Computed values

NaSbSeTe [R3m, #160], (11-20)-oriented surface, 8.4 Å thick film | HSE06@PBE | computed band gap: 1.47 eV
ordered CdSe0.75Te0.25 [P3m1, #156], aluminum on the cadmium site (site 2 of 4), 1 of 16 replaced | GGA-PBEsol | computed widest gap near the Fermi level: 0.409 eV | computed gap between filled and empty levels: 0.000 eV
Sc5InN6 [C2/m, #12] | GGA-PBE | mean electron mass: 0.33 electron masses
PtSeTe [P3m1, #156], (11-20)-oriented surface, 7.8 Å thick film | GGA-PBEsol | work function: 5.05 eV
Ge7Si5 [R3, #146], arsenic on the silicon site (site 1 of 5), 1 of 10 replaced | r²SCAN | lattice constant a: 6.824 Å | lattice constant c: 19.43 Å | mean distance from the doped site to its 4 nearest neighbours: 2.478 Å | change in volume per atom: 1.068 %
RhAl3 [Pm-3m, #221] | GGA-PBE | density of states within about 0.4 eV of the Fermi level: 0.309 states/eV per atom
Ta6GeSi [Pm-3], As substituting for Si, 1 in 4 | r²SCAN | density of states within about 0.4 eV of the Fermi level: 0.846 states/eV per atom
B8As3PSb4 [I-4m2] | GGA-PBEsol | energy of formation: 0.20 eV per atom
BaScO2I [Cmcm, #63], (100)-oriented surface, 6.0 Å thick film | r2SCAN+D3(BJ)-ATM (remark: doubtful: it includes the strain energy of another functional's geometry) | surface energy: 1.01 J/m²
ordered In0.5Ga0.5P0.75Sb0.25 [Cmm2, #35], neutral indium vacancy, 32-atom host supercell, chemical potentials taken from the elemental phases | PET-OMat-S (machine-learned potential) | defect formation energy: 2.56 eV
B1 yttrium nitride, (110)-oriented surface, 10.3 Å thick film | HSE06 | computed smallest direct gap: 1.555 eV [experiment: bulk YN (Fm-3m): smallest direct gap = 1.45 eV (powder, optical absorption edge)]
hcp Hf [P63/mmc] | r²SCAN | density of states within about 0.2 eV of the Fermi level: 0.669 states/eV per atom
CoFe [R-3m, #166], (11-20)-oriented surface, 7.6 Å thick film | LDA | work function: 3.77 eV
SrPbGe2O6 [P4/mmm, #123], neutral germanium vacancy, calculated in a cell of 30 atoms | GGA-PBEsol | mean outward shift of the defect site's first shell of neighbours: 0.241 Å | largest shift of a host atom: 0.878 Å
CdI2-type nickel dioxide, neutral nickel vacancy, biaxially strained by -0.5% in the (0001) plane, cell of 27 atoms | PBE+D3(BJ) | computed gap between filled and empty levels: 0.073 eV | computed widest gap near the Fermi level: 0.218 eV
InAlO3 [P63/mmc] | HSE03 | computed widest gap near the Fermi level: 3.513 eV | computed gap between filled and empty levels: 3.513 eV